- cubic strontium zirconate: DFT (PBE) volume per atom 14.5 Å^3/atom [lab value: SrZrO3 (Pnma): volume = 13.79 Å³/atom (diffraction)]
- gamma-indium monoselenide: r2SCAN+rVV10 volume per atom 29.5 Å^3/atom
- Si5CGe4 (No. 160): DFT (PBEsol) volume per atom 19.0 Å^3/atom
- MgZnGeO4 (No. 74): SevenNet-l3i5 (machine-learned potential) volume per atom 10.6 Å^3/atom